According to hybrid DFT (HSE06), MgPt₆Ga (space group P4/mmm, #123) (remark: without LO-TO splitting) has a highest Γ-point phonon frequency of 291 cm⁻¹. At the DFT (r2SCAN) level, AgInSb (space group I4mm) shows a cell length a of 3.212 Å, a unit-cell edge length c of 13.84 Å, a ρ of 8.011 g/cm³ and a ⟨dNN⟩ of 3.057 Å. At the MS0 level, ZnSbAs (space group P3m1, #156) (on the lattice of HgSbAs) shows an electronic density of states near the Fermi level (within about 0.2 eV) of 0.378 states/eV per atom. At the rev-vdW-DF2 level, Mn₂CrSe₄ (space group P-42m, #111) (on the lattice of Cu2CrSe4) (remark: doubtful) shows a ⟨dNN⟩ of 2.346 Å and an average of the 4 shortest interatomic distances from the Mn site of 2.357 Å. According to DFT (LDA), Pb4Sn2STe5 (space group P3m1) has a calculated bandgap energy of 0.18 eV. According to PET-OMat-S (machine-learned potential), Pb₄SnSTe₄ (space group I4mm, #107) has a ΔHf of -0.39 eV/atom. At the DFT (LDA) level, rhombohedral WS₂ shows an electron effective mass of 0.55 m_e. According to DFT (r2SCAN), HfZrTi₂Ni₄Si₄ (space group Cm, #8) (+2.4% uniaxial strain along [100], other dimensions held) has a calculated bandgap energy of 0.00 eV. According to DFT (r2SCAN), Ru3NiSi4 (space group R3) (remark: doubtful: it includes the strain energy of another functional's geometry) has a ΔHf of -0.56 eV/atom. At the DFT (r2SCAN) level, GeSe₂ (space group P4₁2₁2, #92) (+3% shear strain between [100] and [001]) shows an onset of the high-absorption region (α ≥ 10/μm) of 2.117 eV, a reflectance at 589 nm of 34.26 %, a RI at 589 nm of 3.771, an extinction coefficient at 589 nm of 0.427, a RI at 193 nm of 2.003 and an extinction coefficient at 193 nm of 1.798. When unstrained GeSe2 (phase not stated) is measured, the refractive index is 2.83 (at 589 nm, middle principal value). According to DFT (r2SCAN), Pb₃SnCd₂Se₆ (space group P-3m1, #164) has a ρ of 7.414 g/cm³, a ⟨dNN⟩ of 2.964 Å, a cell length a of 4.239 Å, a unit-cell edge length c of 41.41 Å and an average of the 6 shortest interatomic distances from the Se site of 2.997 Å. According to DFT-PBEsol, Ga₃Al₅N₇Sb (space group P3m1, #156) has a V/N of 12.6 Å³/atom. At the MACE-MPA-0 (machine-learned potential) level, VWRu2Ni4Si10 (space group C2) shows a V/N of 14.3 Å³/atom. According to DFT-PBEsol, UGe₂ (space group Cmmm, #65) has a cell length a of 4.040 Å, a lattice constant b of 13.62 Å, a unit-cell edge length c of 4.177 Å, a ρ of 11.07 g/cm³ and a ⟨dNN⟩ of 2.855 Å. Experiment gives it a = 4.04, c = 4.12 Å (orthorhombic, Cmmm setting, on the paper's own axes). According to hybrid DFT (HSE06), Ba₂Pt₄Sn₃Bi (space group P-4m2, #115) has a V/N of 24.7 Å³/atom. According to DFT (r2SCAN), IrSi (space group P2₁/c, #14) has an electronic density of states near the Fermi level (within about 0.2 eV) of 0.091 states/eV per atom.